Simulation summary

formula, symmetry, method, remark, volume [Å3/atom], lab value
Fe, Fm-3m, PBE, doubtful, 10.4, "Fe (Im-3m): volume = 11.70 Å³/atom (8 K, diffraction)"